DFT results

In2Pt, (111)-oriented film, about 15 Å thick, with Ga for the outermost In / GGA-PBE / density of electronic states g(E) within roughly 0.2 eV on either side of the Fermi level 0.434 states/eV per atom
fct iron platinum / LDA (VWN) / density of electronic states g(E) within roughly 0.2 eV on either side of the Fermi level 0.686 states/eV per atom / avg. Fermi velocity vF 4.850 10⁵ m/s / spin polarization near the Fermi level -28.89 % / maximum local spin moment 2.806 μB [experiment: ordered moment 2.8 μB (for Fe, by neutron diffraction, on a bulk sample)]
(001) orthorhombic SnAgAu2 surface in Cmcm, 12.3 Å film / GGA-PBEsol (remark: doubtful) / density of electronic states g(E) within roughly 0.2 eV on either side of the Fermi level 0.310 states/eV per atom
(11-20) hexagonal SnGaAg2 surface in P-6m2, 8.1 Å film / r2SCAN meta-GGA (remark: doubtful) / density of electronic states g(E) within roughly 0.2 eV on either side of the Fermi level 0.406 states/eV per atom